Computed values

We ran DFT-PBEsol on a nanosheet of tetragonal FeSe in P4/nmm, no. 129 (3 layers) (remark: doubtful) and found that its calculated band gap Eg is 0.00 eV.
We ran r2SCANh on monoclinic Ge9Si11P in Cm, no. 8 (close pair) and found that its calculated widest band gap in the vicinity of the Fermi level is 0.780 eV and its calculated HOMO-LUMO energy gap ΔEHL is 0.780 eV.
When a (001)-oriented B1 PbS surface (9.0 Å film) is calculated with DFT-r2SCAN, the EA is 3.32 eV. As measured, PbS (Fm-3m) has an electron affinity of 4.6 eV (300 K).
When a neutral Nb-on-Mo antisite in Nb2MoN3 in P-6m2 (24-atom cell) is calculated with LAK, the average DOS within approximately ±0.4 eV of the Fermi level is 0.226 states/eV per atom.
We ran DFT-PBEsol on a (10-10)-cut slab of SrIn2 (about 9 Å thick, with Bi for the outermost In) and found that its calculated band gap Eg is 0.00 eV.
When GaVC2 in R3m is calculated with DFT-PBEsol (remark: without LO-TO splitting), the maximum zone-center phonon frequency (no LO-TO splitting) is 802 1/cm.
When a neutral missing Co atom in B20 CoSi in P2_13, no. 198 (32-atom cell, Si-rich) is calculated with PW91, the defect formation energy is 0.21 eV.
We ran DFT (LDA) on TiGeSi in Fdd2 and found that its V/N is 14.3 Å³ per atom.
We ran DFT (LDA) on tetragonal Mg2AgAu in P4/mmm, no. 123 and found that its V/N is 16.8 Å³ per atom.
When monoclinic TiVSi4 in P2/c, no. 13 is calculated with DFT (LDA), the closest atom–atom distance is 2.438 Å.
We ran PET-OMat-S (machine-learned potential) on the (001) surface of Ti2C in Fd-3m (8.6 Å film) and found that its specific surface energy is 1.81 J/m2.
We ran DFT-PBEsol on a (010)-oriented orthorhombic W3Re surface in Immm, no. 71 (6.6 Å film) and found that its average DOS within approximately ±0.2 eV of the Fermi level is 0.801 states/eV per atom.
We ran DFT-r2SCAN on a neutral missing S atom (6-fold site) in tetragonal BaHfS3 in I4/mcm, no. 140 (30-atom cell, from the pure elements) and found that its defect formation energy is 3.91 eV.
We ran DFT (LDA) on the (100) surface of alpha-ThSi2-type LaSi2 in I41/amd (8.7 Å film) and found that its work function Φ is 3.69 eV.
We ran EAM (force field) on W4Mo3 in I4/mmm and found that its G_Hill is 140.2 GPa, its VRH Young's modulus is 362.6 GPa, its C11 is 486.5 GPa, its C12 is 194.5 GPa, its C13 is 195.2 GPa and its C33 is 487.9 GPa.
We ran PBE+D3(BJ) on a nanosheet of rhombohedral BiInSe3 in R3m, no. 160 (1 layer) and found that its ΔHf is -0.38 eV per atom.
When triclinic Hg2MgZn3Se6 in P1, no. 1 is calculated with DFT-PBEsol, the hole eff. mass (directional harmonic avg.) is 0.146 m_e and the energy of mixing ΔE_mix (reference states: HgZn2Se3 and HgMg2Se3, both in space group Imm2) is 4.241 meV atom⁻¹.
We ran PET-OMat-S (machine-learned potential) on a neutral missing Ir atom in orthorhombic IrCoCu2Al4 in Cmm2, no. 35 (32-atom cell, from the pure elements) and found that its defect formation energy is 3.12 eV.
When orthorhombic MgNb2O5 in Cmcm, no. 63 is calculated with DFT-PBEsol, the V/N is 12.3 Å³ per atom.
We ran DFT-PBEsol on orthorhombic MoGe2 in Pnma, no. 62 and found that its V/N is 15.5 Å³ per atom. In experiments on MoGe2 (Pnma), the volume is 15.65 Å³/atom (diffraction).
When Cr2TaNbO8 in C222 is calculated with DFT-PBE, the theoretical density is 5.715 g/cm^3, the mean nearest-neighbor separation is 1.991 Å, the lattice parameter along the a axis is 5.542 Å, the cell parameter along the b axis is 9.571 Å, the lattice constant c is 5.542 Å and the mean Nb–neighbor distance (6 nearest neighbors) is 1.991 Å.
We ran revPBE+D3(BJ) on a nanosheet of brucite-type H2ZnO2 (3 layers) and found that its EA is 0.90 eV.
We ran DFT-HSE06 on La-site Sr (next to 4 F and 3 N) in monoclinic La2Y2N3F3 in Pm, no. 6 (12.5% Sr) (remark: doubtful) and found that its net spin magnetisation per cell is 0.500 μ_B and its highest spin moment of any atom is 0.082 μ_B.
We ran RPBE on a (111)-oriented cubic Mn surface in Fm-3m, no. 225 (18.2 Å film) (remark: doubtful: it includes the strain energy of another functional's geometry) and found that its specific surface energy is 2.57 J/m2.